Computed values

Compound  Symmetry  Case  Theory  Remark  Computed band gap [eV]  expt.
IrO2  P42/mnm  +2% uniaxial strain along [110], other dimensions held  DFT (LDA)  -  0.00  unstrained IrO2 (rutile, P42/mnm): band gap 0 eV (metallic, no gap)
K4SeSO6  P3m1  -  PBE0-1/3  -  7.25  -
TaNO  C2/m  +2.4% biaxial strain in the (100) plane  hybrid DFT (HSE06)  -  2.97  unstrained TaNO (C2/m): band gap 2.03 eV (powder, optical)
InZn2AgO4  I-42m  -3% uniaxial strain along [110]  r²SCANh  -  0.86  -
Y3TiO  Pm-3m  on the lattice of Y3ZrO  DFT-PBEsol  -  0.00  -
Nb4C3  I4/mmm  on the lattice of W4C3  MS1  -  0.00  -
Cs4IF3  Pm-3m  -  DFT-PBEsol  -  4.12  -
ordered TiTa0.5Nb0.5Cu4  C2/m  -2% biaxial strain in the (010) plane  DFT-PBEsol  -  0.00  -
GaIrHfMg  F-43m  -  PBEsol+D3(BJ)-ATM  -  1.12  -
Mg2ZnN2  I4/mmm  -  hybrid DFT (HSE06)  -  1.31  -
FePbO3  Pm-3m  -  rSCAN  -  0.00  -
V3Ba2O9  P21  -  hybrid DFT (HSE06)  -  2.89  -
ordered Sn0.25Si0.25Ge0.5  R3m  at 2 GPa  hybrid DFT (HSE06)  -  0.38  -
AlGa4N2Sb3  R3m  -  r²SCAN+SOC  -  0.00  -
6H-SiC  P63mc  +1.6% biaxial strain in the (0001) plane  GW (G0W0@HSE06)  -  3.07  unstrained SiC (6H, P63mc): band gap 3.03 eV (300 K)
Al2B2AsP3  Pm  -  DFT (r2SCAN)  -  0.96  -
NiSiO3  R-3  -1.5% uniaxial strain along [0001]  DFT-PBEsol  -  0.98  -
Ag2PbBr4  C2/m  -  GFN1-xTB (tight binding)  doubtful: it relaxed to a cell whose proportions differ from the given one's by over 8%  2.53  -
L10 FeNi  -  +1.5% biaxial strain in the (110) plane, other dimensions held  LDA+SOC  -  0.00  -
ordered AlP0.25As0.25Sb0.5  Pmm2  -  hybrid DFT (HSE06)  -  1.62  -
HgTi8  I4/mmm  -  mTASK  -  0.00  -
Ga2Si2O7  C2/m  -  DD-r²SCANH  -  7.34  -
Al2InPAs2  Cm  -  DFT (r2SCAN)  -  1.62  -
In2Al2As3Bi  Amm2  -  mBEEF  -  0.00  -